Simulation summary

We ran PBEsol on ZnPt2Sc (P4/mmm, no. 123) (remark: doubtful) and found that its ρ × λ parallel to the c axis is 59.49 10⁻¹⁶ Ω m². We ran LDA on L12 Ni3Ge (+1.6% [111] uniaxial strain, lateral dimensions fixed) and found that its calculated energy gap is 0.00 eV. When CuLuO2 (R-3m, no. 166) is calculated with r2SCAN+D3(BJ)-ATM, the frequency of the lowest Γ-point optical mode (negative values denote imaginary frequencies) is 113.0 cm⁻¹, the mean high-frequency relative permittivity is 4.814, the isotropically averaged refractive index n(λ → ∞) is 2.194 and the refractive index difference ne − no is -0.179. We ran TM on B2AsSb (R3m, no. 160) ((0001) plane strained biaxially by +2.4%, remaining dimensions unchanged) and found that its strain energy per atom is 16.77 meV/atom and its mean biaxial stress (tension positive) is 6.835 GPa. When Li3SbS4 (P-43m, no. 215) is calculated with PBEsol, the atomic volume is 21.2 Å^3/atom. We ran LDA on La2B2O4SeS (Cm, no. 8) and found that its hole effective mass mh* harmonically averaged over directions is 0.524 m0. We ran r2SCAN on BiYNa2O4 (P2/m, no. 10) (remark: without LO-TO splitting) and found that its maximum zone-center phonon frequency (no LO-TO splitting) is 481 cm⁻¹. When VLi3S3Se (R3m, no. 160) is calculated with HSE06, the atomic volume is 27.0 Å^3/atom. When Ti2BaSrN4 (P4mm, no. 99) is calculated with PBEsol, the hole effective mass mh* harmonically averaged over directions is 0.896 m0, the G_VRH is 50.95 GPa, the E_Hill is 134.1 GPa, the C11 is 195.5 GPa and the C12 is 151.9 GPa. When ZnBe2MgS4 (P-42m, no. 111) is calculated with evGW0@r2SCAN, the calculated lowest direct bandgap is 4.920 eV. We ran HSE06+D3(BJ) on Bi2Cl2I3Br (P1, no. 1) and found that its effective mass of electrons is 0.55 m0. In experiments on unstrained BaTe (Fm-3m), the density is 5.13 g/cm³ (298 K). We ran r2SCAN on B2 BaTe ((001)-plane biaxial strain: -1.5%) and found that its theoretical density is 5.920 g/cm3, its mean nearest-neighbour (NN) spacing is 3.641 Å, its shortest Te–X distance (X in the first shell) is 3.641 Å, its longest Te–X distance (X = first-shell neighbor) is 3.641 Å and its strain perpendicular to the (001) plane is 0.344 %. As measured, TiO2 (P42/mnm) has an exciton binding of 0.004 eV (by wavelength-modulated optical absorption, on a single crystal). As measured, TiO2 (phase not stated) has a refractive index of 2.7. We ran HSE06+BSE on TiO2-II and found that its lowest direct exciton binding energy is 0.439 eV, its spectral position of the lowest-energy bright exciton is 3.787 eV and its real part of the complex refractive index at 589 nm with excitonic effects is 2.652. When ordered MoAs0.5P0.5 (Pmn21, no. 31) is calculated with HSE06, the DOS within ~0.2 eV of EF is 0.318 states/eV per atom. When KScSSe (P3m1) is calculated with r2SCAN (remark: doubtful: the cell is unstable against strain in DFT), the C11 is 77.96 GPa, the C12 is 26.80 GPa, the C13 is 22.42 GPa, the C33 is 101.4 GPa and the C44 is -26.07 GPa. We ran optB88-vdW on GaSbSe4 (P-42c, no. 112) and found that its E_f is -0.18 eV/atom. We ran PBEsol on Y4CuZn2Al (R-3m) and found that its frequency of the lowest Γ-point optical mode (negative values denote imaginary frequencies) is 79.58 cm⁻¹, its 300 K lattice-scattering resistivity in the basal plane is 83.05 μΩ-cm, its 300 K lattice-scattering resistivity along c is 89.08 μΩ-cm, its total EPC strength λ is 0.657 and its electron mean free path at room temperature is 2.127 nm. We ran OFR2 on CsBrCl2 (R-3m) and found that its calculated lowest direct bandgap is 2.655 eV. When Rb2PdF2Br2 (Pmm2) is calculated with SevenNet-0 (machine-learned potential), the E_f is -1.67 eV/atom. We ran PBEsol on Cs2LaAgBr6 (Fm-3m) and found that its frequency of the lowest Γ-point optical mode (negative values denote imaginary frequencies) is -25.20 cm⁻¹, its mean high-frequency relative permittivity is 3.669, its isotropically averaged refractive index n(λ → ∞) is 1.915 and its refractive index difference ne − no is 0.000. We ran HSE06 on Sn6SiGe5 (Cm) and found that its E_f is 0.05 eV/atom. We ran PBEsol on ordered Hf0.75Zr0.25O2 (P2/m, no. 10) and found that its total (electronic + ionic) dielectric constant is 28.1. When Al2GaN3 (P63mc, no. 186) is calculated with r2SCAN (remark: without LO-TO splitting), the maximum zone-center phonon frequency (no LO-TO splitting) is 867 cm⁻¹. When CdZn3Be4Se8 (P1, no. 1) is calculated with HSE06 (remark: doubtful: it includes the strain energy of another functional's geometry), the ΔH_mix relative to BeZnSe2 (Pna21) and BeCdSe2 (Pna21) is 5.693 meV/atom.